Simulation summary

formula	symmetry	case	method	formation energy from the elements [eV per atom]	observed
orthorhombic AuFeBa2O5	Pmmm, No. 47	-	r2SCAN	-1.94	-
rhombohedral Mo2PbTl2O8	R-3m, No. 166	-	r2SCAN	-1.79	-
rhombohedral NbNaS3	R3c, No. 161	-	r2SCAN+rVV10	-1.08	-
Zn4Se2I3Br	Pmm2	-	HSE06+D3	-0.78	-
rhombohedral ZnRh3La2	R-3m, No. 166	-	r2SCAN	-0.74	-
NaBaScH6	F-43m	-	r2SCAN	-0.36	-
tetragonal ReGaRaN4	I-4, No. 82	-	r2SCAN	-0.58	-
hexagonal SnAgSr	P63/mmc, No. 194	-	r2SCAN	-0.51	-
monoclinic ordered Na2.5Li0.5BP2	P21, No. 4	-	r2SCAN+rVV10	-0.47	-
hexagonal lithium zinc nitride	P63mc, No. 186	-	rev-vdW-DF2	-0.28	LiZnN (F-43m): formation enthalpy -0.475 eV/atom (powder, high-temperature oxide melt drop solution calorimetry)
monoclinic molybdenum dioxide	-	-	PBEsol	-2.02	formation enthalpy -588.9 kJ/mol (298 K)
trigonal CuSrK7Sb	P3m1, No. 156	-	r2SCAN	-0.18	-
8H-zinc sulfide	P63mc, No. 186	-	r2SCAN	-0.98	ZnS (F-43m): formation enthalpy -206 kJ/mol (298 K, thermochemical tables)
trigonal cobalt ditelluride	P-3m1, No. 164	non-spin-polarized	r2SCAN+rVV10	-0.17	CoTe2 (Pnnm): formation enthalpy -19.5 kcal/mol, or -0.282 eV/atom (measured at 603-723 K, corrected to 298 K with estimated heat capacity change, emf cell)
hexagonal CdCsSb	P-6m2, No. 187	-	r2SCAN+rVV10	-0.51	-
K2TeCl4	I4/mmm	-	r2SCAN	-1.53	-
321 phase Nb3CAs2	-	-	r2SCAN+rVV10	-0.81	-
Zr6TcSb2	P-62m	-	r2SCAN	-0.59	-
tetragonal AuSrSi3	I4mm, No. 107	-	r2SCAN	-0.38	-
trigonal PbTl2Pd2	P-3m1, No. 164	-	r2SCAN	-0.16	-
tetragonal Cu2SrGeSb	P4/nmm, No. 129	-	PBEsol	-0.44	-
tetragonal CuCs2Cl7	I4/mmm, No. 139	-	r2SCAN+rVV10	-1.31	-
monoclinic BeICl	C2/c, No. 15	-	rev-vdW-DF2	-1.06	-
hexagonal SrLi4P2	P63/mmc, No. 194	-	r2SCAN	-0.94	-
K2AuTl	Cmcm	-	r2SCAN	-0.18	-
Ho(NO3)3	P21/c	-	r2SCAN+D4	-1.07	-
trigonal thallium aluminum molybdate	P-3m1, No. 164	-	r2SCAN+rVV10	-2.26	-
orthorhombic MnLi2O3	Immm, No. 71	-	r2SCAN+U	-2.13	MnLi2O3 (C2/m): formation enthalpy -1230 kJ/mol (powder, quoted experimental value)
half-Heusler MnPtSn	F-43m	-	r2SCAN+rVV10	-0.54	-
tetragonal TiH4As2O9	I4, No. 79	-	r2SCAN	-1.55	-
Re4Pt3	P4/mmm	-	r2SCAN	0.38	-
orthorhombic LuSBr	Pmmn, No. 59	-	optB86b-vdW	-2.01	-